Simulation summary

fluorite calcium fluoride, under uniaxial strain of -1.5% in the [110] direction by r2SCAN meta-GGA (remark: without LO-TO splitting) => highest phonon wavenumber at q = 0 (without LO–TO splitting) 335 1/cm [experimental value: unstrained CaF2 (fluorite, Fm-3m): highest zone-centre phonon 323 cm⁻¹ (single crystal, 300 K, Raman spectroscopy)]
CsCl-type RhMn, same cell size and shape as RhGa by r2SCAN meta-GGA (remark: without LO-TO splitting) => highest phonon wavenumber at q = 0 (without LO–TO splitting) 242 1/cm
NiAs-type TiSe (P63/mmc), +2% biaxial strain in the (11-20) plane, other dimensions held by r2SCAN meta-GGA (remark: without LO-TO splitting) => highest phonon wavenumber at q = 0 (without LO–TO splitting) 243 1/cm
Sr2Se3 (I41md), at 1 GPa by r2SCAN meta-GGA (remark: without LO-TO splitting) => highest phonon wavenumber at q = 0 (without LO–TO splitting) 261 1/cm
Au1 Ca2 P1 (R3m, #160) by DFT (PBEsol) (remark: without LO-TO splitting) => highest phonon wavenumber at q = 0 (without LO–TO splitting) 266 1/cm
BaCa2F6 (Immm) by PET-MAD-S 1.6 (machine-learned potential) (remark: without LO-TO splitting) => highest phonon wavenumber at q = 0 (without LO–TO splitting) 368 1/cm
Bi2 S3 Sb2 Te3 (R-3m, #166) by r2SCAN+D3(BJ) (remark: without LO-TO splitting) => highest phonon wavenumber at q = 0 (without LO–TO splitting) 244 1/cm
La6Cu3Ni (Amm2) by PET-OMAD-S (machine-learned potential) (remark: without LO-TO splitting) => highest phonon wavenumber at q = 0 (without LO–TO splitting) 128 1/cm
Ba1 Mo1 Se4 (I4<sub>1</sub>/a, #88) by PET-OMAD-S (machine-learned potential) (remark: without LO-TO splitting) => highest phonon wavenumber at q = 0 (without LO–TO splitting) 358 1/cm
Au4Cu (I4/mmm) by DFT (PBEsol) (remark: without LO-TO splitting) => highest phonon wavenumber at q = 0 (without LO–TO splitting) 201 1/cm
Au2 In3 Sb1 (P-4m2, #115) by DFT (PBEsol) (remark: without LO-TO splitting) => highest phonon wavenumber at q = 0 (without LO–TO splitting) 142 1/cm
Ba1 Bi10 Sr1 (C2/m, #12), +6.75% [010]/[100] shear strain by PET-OMat-S (machine-learned potential) (remark: doubtful: it relaxed to a cell whose proportions differ from the given one's by over 8%; without LO-TO splitting) => highest phonon wavenumber at q = 0 (without LO–TO splitting) 99 1/cm